Calculated properties

Calculations on tetragonal VNi6Bi (space group P4/mmm) ((001) in-plane biaxial strain of -1%) with DFT-LDA (remark: doubtful: the average over energy may be far from the value at the Fermi level itself, and can even change the other way) yield a density of states within about 0.2 eV of the Fermi level of 0.807 states/eV per atom. With MN15-L, we obtain for tetragonal LaIrAs (space group I4_1md) ((100) biaxial strain, ε_∥ = +2%, ε_⊥ = 0) a density of states within about 0.2 eV of the Fermi level of 0.517 states/eV per atom. With hybrid DFT (HSE06), we obtain for Au2Pt (space group Immm) (on the lattice of Rh2Pt) a density of states within about 0.2 eV of the Fermi level of 0.253 states/eV per atom and a mean Fermi velocity of 11.94 10⁵ m/s. Calculations on tetragonal Pt2Cu2Al (space group I4/mmm) (constrained to the Co2Cu2Al lattice) with DFT (r2SCAN) (remark: doubtful: it relaxed to a cell whose proportions differ from the given one's by over 8%) yield a density of states within about 0.2 eV of the Fermi level of 0.202 states/eV per atom. In the lab, YCo4Ga (alloy, P6/mmm) shows an ordered moment of 0.9 μB (for Co, 293 K, neutron powder diffraction). Calculations on YCo4Ga (space group F-43m) with rMS-RPBEl yield a density of states within about 0.2 eV of the Fermi level of 1.109 states/eV per atom, a spin polarisation near the Fermi level of -48.47 % and a largest spin moment on one atom of 1.232 μB. With HISS, we obtain for Sr2PtAl (space group R3m) (+2% uniaxial strain along [11-20]) a density of states within about 0.2 eV of the Fermi level of 0.650 states/eV per atom, a mean Fermi velocity of 5.420 10⁵ m/s and a uniaxial stress, positive in tension of 0.673 GPa. Calculations on cubic CaMgAgY (space group F-43m) (+3.6% [110] uniaxial strain) with DFT (r2SCAN) yield a density of states within about 0.2 eV of the Fermi level of 0.743 states/eV per atom, a mean Fermi velocity of 4.487 10⁵ m/s, an energy relative to the unstrained cell of 6.057 meV/atom and a uniaxial stress, positive in tension of 2.092 GPa. With r2SCAN+rVV10, we obtain for Sc2VZn (space group P4/mmm) (remark: not the ground state; doubtful) a density of states within about 0.2 eV of the Fermi level of 1.025 states/eV per atom and a mean Fermi velocity of 2.620 10⁵ m/s. With OFR2, we obtain for Sr2Cd4AlInSi2 (space group C2) (at 1 GPa) a density of states within about 0.2 eV of the Fermi level of 0.222 states/eV per atom. Calculations on tetragonal Pd2CuAl4 (space group P4/mmm) with WC yield a density of states within about 0.2 eV of the Fermi level of 0.279 states/eV per atom. Calculations on tetragonal Ca2AgAl7 (space group P-4m2) with DFT (PBEsol) yield a density of states within about 0.2 eV of the Fermi level of 0.203 states/eV per atom, a shear modulus (Hill average) of 37.64 GPa, a Young's modulus (Hill average) of 94.32 GPa, an elastic constant C11 of 101.5 GPa, an elastic constant C12 of 36.33 GPa and an elastic constant C13 of 40.42 GPa. Calculations on rhombohedral Nb2Mn3Sn (space group R-3m) (constrained to the Nb2Mn3Ge lattice) with r2SCAN+rVV10 yield a density of states within about 0.2 eV of the Fermi level of 0.828 states/eV per atom, a spin polarisation near the Fermi level of -3.59 % and a largest spin moment on one atom of 1.963 μB. With DFT (r2SCAN), we obtain for tetragonal RuCu3Al4 (space group P4/mmm) a density of states within about 0.2 eV of the Fermi level of 0.244 states/eV per atom. With DFT (r2SCAN), we obtain for rhombohedral SnInSeS (space group R3m) a density of states within about 0.2 eV of the Fermi level of 0.559 states/eV per atom and a mean Fermi velocity of 5.226 10⁵ m/s. Calculations on CdHfZn4 (space group P6/mmm) with DFT (PBEsol) yield a density of states within about 0.2 eV of the Fermi level of 0.297 states/eV per atom, a shear modulus (Hill average) of 41.26 GPa, a Young's modulus (Hill average) of 108.0 GPa, an elastic constant C11 of 194.0 GPa, an elastic constant C12 of 57.00 GPa and an elastic constant C13 of 48.52 GPa. Calculations on tetragonal TiCo2Al2 (space group I4/mmm) (at p = 2 GPa) with optB86b-vdW yield a density of states within about 0.2 eV of the Fermi level of 0.909 states/eV per atom, a spin polarisation near the Fermi level of -23.45 % and a largest spin moment on one atom of 1.247 μB.